Q: What does DFT-LDA give for Pb₂CdS₃ (#139) (+1.5% biaxial strain parallel to (110))?
A: The volume is 23.7 Å³/atom.

Task: estimate the HSE06 hybrid DFT result for MgZnHg₄S₂Se₄ (#8).
Answer: volume 26.5 Å³/atom

Task: estimate the r2SCAN meta-GGA result for Ir2BiAsS2 (P21).
Answer: volume 18.1 Å³/atom

Task: estimate the rev-vdW-DF2 result for Hf₂WS₂Se₄ (#156).
Answer: volume 22.3 Å³/atom

Q: What does HSE06+D3(BJ) give for C₄H₂₀B₄F₂N₂O₆ (#2) (external pressure of 3 GPa)?
A: The volume is 7.2 Å³/atom.

Measurements on AgGaO2 (Pna21) find a volume of 13.59 Å³/atom (293 K, diffraction).
Q: What does DFT (PBEsol) give for α-silver gallate (#166)?
A: The volume is 11.9 Å³/atom.

Q: What does B1WC give for Li2HgSiS2Se2 (Fmm2)?
A: The volume is 21.7 Å³/atom.

Task: estimate the PET-OMat-S (machine-learned potential) result for Mn3Ge (I4/mmm).
Answer: volume 12.2 Å³/atom

Q: What does DFT (PBEsol) give for LiVPtCd (#216)?
A: The volume is 14.7 Å³/atom.

Task: estimate the DFT (PBEsol) result for Y₂Ni₆AlTl₃ (#12) (+2% biaxial strain parallel to (100)).
Answer: volume 17.0 Å³/atom

Task: estimate the r2SCAN meta-GGA result for CoAgSn₆ (#148).
Answer: volume 24.3 Å³/atom

Task: estimate the DFT (PBEsol) result for MnPd₂Ga (#225).
Answer: volume 14.2 Å³/atom